Compound  Space group  System  Method  Remark  Highest phonon wavenumber at q = 0 (without LO–TO splitting) [1/cm]  lab value
PdSe2  P2_1/c  at a pressure of 3 GPa  WC  without LO-TO splitting  228  PdSe2 (orthorhombic puckered pentagonal layered, Pbca) at ambient pressure: highest zone-centre phonon 271.5 cm⁻¹ (300 K, Raman)
CoCu5  Cmmm  -  DFT-r2SCAN  without LO-TO splitting  262  -
Hg4MgSeTe4  Imm2  -  DFT-PBEsol  without LO-TO splitting  263  -
O2Si  I4_1/amd  -  PET-OMat-S (machine-learned potential)  without LO-TO splitting  901  O2Si (rutile (stishovite), P42/mnm): highest zone-centre phonon 967 cm⁻¹ (Raman scattering)
CoIrNb  P6_3/mmc  +2.4% uniaxial strain parallel to [11-20]  PET-OMat-S (machine-learned potential)  without LO-TO splitting  230  -
CsRbAgSb  Ama2  -1.5% biaxial strain in the (001) plane  DFT-PBEsol  without LO-TO splitting  198  -
Rb2InBiI6  R3  at 3 GPa  PET-OMAD-S (machine-learned potential)  without LO-TO splitting  130  -
Ca2N4SnZr  P2/m  at a pressure of 6 GPa  DFT-HSE06  without LO-TO splitting  658  -
AgGa2Ni2  P-3m1  -  DFT-r2SCAN  without LO-TO splitting  266  -
GaIr2Mo  P4/mmm  -  PET-OMat-S (machine-learned potential)  without LO-TO splitting  260  -
NbP2  C2/m  -  DFT-r2SCAN  without LO-TO splitting  439  -
Ag4AuSn  C2  -1.2% uniaxial strain parallel to [001]  DFT-PBEsol  without LO-TO splitting  167  -
Ta3Nb5Pt2  Amm2  +3.6% shear strain between [010] and [100]  PET-MAD-S 1.6 (machine-learned potential)  without LO-TO splitting  230  -
Zr2RhHg  P4/mmm  -  DFT-PBEsol  without LO-TO splitting  180  -
Se2Zr  R-3m  -  optB88-vdW  without LO-TO splitting  238  -
AsGa3P2  P-4m2  -  DFT-r2SCAN  without LO-TO splitting  380  -
hexagonal diamond Si  P6_3/mmc  -1% uniaxial strain parallel to [0001]  WC  without LO-TO splitting  516  unstrained Si (4-layer polytype, P63/mmc): highest zone-centre phonon 516 cm⁻¹ (powder, Raman at room temperature)
HfSn2  Cmcm  -  DFT-r2SCAN  without LO-TO splitting  178  -
Cd2HgS2Te  Imm2  -  Stillinger-Weber (force field)  without LO-TO splitting  363  -
Au2Mg2P4Sr3  P-3m1  -  DFT-r2SCAN  without LO-TO splitting  341  -
L10 PtZn  P4/mmm  -  DFT-HSE06  without LO-TO splitting  196  -
As4BeGe2Mg  I-42m  -  PET-OMAD-S (machine-learned potential)  without LO-TO splitting  514  -
AlMgYZn2  I-4m2  in the MgYZn2In lattice  PET-OMat-S (machine-learned potential)  without LO-TO splitting  263  -
Mn2FeAl3  P4/mmm  +6.75% shear strain between [001] and [110]  SevenNet-0 (machine-learned potential)  without LO-TO splitting  336  -
AlAs2Ga3N2  Cm  -  DFT-PBEsol  without LO-TO splitting  549  -
NbSbZr  I4/mmm  (100)-plane biaxial strain: +2%  DFT-PBEsol  without LO-TO splitting  241  -
D019 WCo3  P63/mmc  +3% biaxial strain in the (10-10) plane  DFT-PBEsol  without LO-TO splitting  298  -
BaPdHgIn  R3m  -  DFT-PBEsol  without LO-TO splitting  143  -
CNSi2Ti4  P-3m1  -  HISS  without LO-TO splitting  685  -
AlO4W  Cmmm  -  HSE03  without LO-TO splitting  901  -
CdTa2O6  C2/m  -  DFT-r2SCAN  without LO-TO splitting  854  -
chalcopyrite CdP2Si  -  (100)-plane biaxial strain: -1%  DFT-PBEsol  without LO-TO splitting  483  -